Calculated properties

Cu3Ga (No. 221) / HISS / computed band-gap energy 0.0 eV
Bi3GaO6(001) slab (No. 14), thickness t = 4.1 Å / HSE06 (remark: doubtful: the cell's symmetry or starting geometry may have kept it from a lower structure) / VBM depth below vacuum 5.3 eV
Ta3W2Mo(11-20) slab (No. 156), thickness t = 9.1 Å / optPBE-vdW / electron work function 4.8 eV
Ca4ZnO5(100) slab (No. 79), thickness t = 11.0 Å / HSE06 / mean nearest-neighbour distance 2.187 angstrom / z_max − z_min of the slab's atomic positions 10.44 angstrom / minimum atomic pair distance r_min 1.976 angstrom
RuSn (No. 221) / r²SCAN / volume per atom 16 Å^3/atom
V3CoNi2 (P4/mmm), (101) surface, 9.8 Å film / PBEsol / surface energy per unit area 3.2 J m-2
Hg5Se2Te3 (I-4m2), (100) surface, 6.8 Å film / HSE06 / VBM depth below vacuum 5.4 eV
Pt3Ni4 (No. 71) / PBEsol / net magnetic moment μ 0.5 μB per atom
Re3SnS4Te4 (No. 160), Bi_{Te} center (next to 2 Re and 1 Sn), substitution level 1/16 / r²SCAN / cell parameter a 7.097 angstrom / unit-cell parameter c 20.83 angstrom / average distance from the dopant site to its 3 nearest neighbors 2.906 angstrom / change in average atomic volume 0.593 %
MgLuScB6 (No. 187) / r²SCAN / ΔE_f -0.6 eV atom⁻¹
Ag3AsS3 (No. 161) / LDA / computed band-gap energy 1.0 eV; vs measured: optical gap 2.01 eV (with the transitions taken as indirect, at an unstated temperature, from a Tauc plot)
Ta2MoSi2C5 (No. 156), neutral V_{Si} center (site 2 of 2), 40-atom simulation cell / r²SCAN / mean density of states in a window of roughly ±0.4 eV centred on E_F 0.403 states/eV per atom
anticotunnite Mg2Si(001) slab, thickness t = 4.0 Å / PBEsol / mean density of states in a window of roughly ±0.2 eV centred on E_F 0.138 states/eV per atom
NbNi2Al (No. 194) / r²SCAN / cell parameter a 4.018 angstrom / unit-cell parameter c 7.670 angstrom
cubic perovskite MgTlF3, Zn_{Tl} center, substitution level 1/8 / r2SCAN0 (remark: doubtful) / computed largest spacing between adjacent energy levels near the Fermi level 3.041 eV
Zr2AlSi2 (No. 71) / r²SCAN / mean density of states in a window of roughly ±0.2 eV centred on E_F 0.414 states/eV per atom
Heusler ZrNi2Ga(110) slab (No. 225), thickness t = 8.5 Å / r²SCAN / electron work function 3.8 eV
Cs2Rb2HgBi2 (No. 166) / HSE06 / cell parameter a 6.491 angstrom / unit-cell parameter c 32.29 angstrom
InSb3Se6 (P21/m) / PBEsol / average electron effective mass 0.21 m_e
Sr3Au9Ag2 (No. 12), Zn_{Au} center (8-fold site), substitution level 1/18 / HSE06 / mean density of states in a window of roughly ±0.4 eV centred on E_F 0.250 states/eV per atom
LiLa2FeO6 (No. 148), S_{O} center, substitution level 1/24 / r²SCAN (remark: not the ground state) / substitution energy 3.8 eV
Ca2Ti2SnO8(110) slab (No. 12), thickness t = 10.5 Å / HSE06 / electron affinity 2.4 eV
NiNbO4 (No. 12) / r²SCAN / cell parameter a 11.88 angstrom / b lattice parameter 3.931 angstrom / unit-cell parameter c 6.415 angstrom / volumetric mass density 5.004 g/cc / mean nearest-neighbour distance 1.845 angstrom / angle β between the conventional lattice vectors a and c 107.1 deg
ZrGe3, film, in (001) orientation,, thickness t ≈ 10 Å / PBEsol / electron work function 4.3 eV
Ti2WAgAl8 (P4mm), Ge substituting for Al (next to 8 Al and 4 W), 1 in 16 / MS0 / mean density of states in a window of roughly ±0.4 eV centred on E_F 0.530 states/eV per atom
Ba3ZrRu2O9 (No. 194) / MS0 / mean density of states in a window of roughly ±0.4 eV centred on E_F 0.439 states/eV per atom
Ca2NiTe4O10Cl2 (No. 2), neutral V_{Te} center (3-fold site), 38-atom simulation cell / HSE06 (remark: doubtful) / computed largest spacing between adjacent energy levels near the Fermi level 1.379 eV
Cu2HgSnS4 (I-42m), Ni substituting for Hg, 1 in 4 / HSE06 / computed largest spacing between adjacent energy levels near the Fermi level 0.398 eV / computed highest occupied to lowest unoccupied eigenvalue gap 0.000 eV / net magnetic moment of the simulation cell (spin only) 1.999 Bohr magnetons / highest spin moment of any atom 1.258 Bohr magnetons; vs measured: undoped Cu2HgSnS4 (I-42m): band gap 0.83 eV (powder, UV/Vis/NIR diffuse reflectance)
Zr3IrN (Cmcm), neutral Zr vacancy (14-fold site), 30-atom cell, from the pure elements / r²SCAN / defect formation enthalpy ΔH_f 4.2 eV
ordered Hf0.75Ti0.25N (No. 12), neutral V_{N} center (site 4 of 5), 48-atom cell, chemical potentials of the pure elements / r2SCAN+rVV10 (remark: doubtful: it includes the strain energy of another functional's geometry) / defect formation enthalpy ΔH_f 3.6 eV
VAu (No. 129), neutral Au_{V} center, 32-atom simulation cell / r²SCAN / mean density of states in a window of roughly ±0.4 eV centred on E_F 0.953 states/eV per atom
CsP2H3O6 (P-1), neutral O vacancy (site 3 of 6), 24-atom cell, from the pure elements / r2SCAN+rVV10 / defect formation enthalpy ΔH_f 4.4 eV